Calculated properties

| formula | space group | case | theory | calculated energy band gap [eV] | measured |
|---|---|---|---|---|---|
| WMoS4 | - | sheet, biaxial strain ε∥ = -1% | DFT (PBEsol) | 1.80 | - |
| AgInSeTe | I212121 | -0.8% biaxial strain in the (001) plane | DFT (PBE) | 0.00 | - |
| In4Ga4SSe7 | P3m1, No. 156 | +1.5% (0001) biaxial strain | HSE06@PBE | 0.89 | - |
| wurtzite copper monochloride | P63mc, No. 186 | +1% uniaxial deformation along [1-100] | HSE06 hybrid DFT | 2.37 | unstrained CuCl (F-43m): band gap 3.42 eV (single crystal, direct) |
| ZrPtSi | F-43m | - | TASK | 1.69 | - |
| Ti3HfCP3 | R3m, No. 160 | ε = -4.5% along [0001], all other strain components zero | revPBE | 0.00 | - |
| SnGeSeTe | Pmn21, No. 31 | +3% (010) biaxial strain | PBE0 | 1.54 | - |
| Al8AsPSb6 | Amm2, No. 38 | +5.4% shear deformation between [001] and [100] | HSE06 hybrid DFT | 1.36 | - |
| ZrSi2O6 | C222, No. 21 | - | HSE06@PBE | 6.78 | - |
| nickel bismuthide | Fm-3m, No. 225 | using the CuBi cell parameters | r2SCAN meta-GGA | 0.00 | unstrained NiBi (B8_1, P63/mmc): band gap 0 eV (a metal, no gap) |
| defect chalcopyrite CdAl2S4 | I-4 | - | HSE06@PBE | 4.00 | optical gap 3.94 eV (assuming a direct transition, at 85 K, from optical transmittance and reflectance, on a single crystal) |
| TaNb3N4 | Pm, No. 6 | +1% uniaxial deformation along [010] | DFT-LDA | 0.00 | - |
| CdSnO2 | P4mm, No. 99 | - | PBE+D3(BJ) | 0.49 | - |
| hcp metallic silver | - | ε = +1% along [0001], all other strain components zero | DFT (PBEsol) | 0.00 | unstrained Ag (phase not stated): band gap 0 eV (a metal, no gap) |
| matlockite-type BaFBr | P4/nmm, No. 129 | - | TPSS | 5.05 | band gap 8.3 eV (excitation spectrum threshold) |
| AlBP2 | R3m, No. 160 | - | DFT-LDA | 0.50 | - |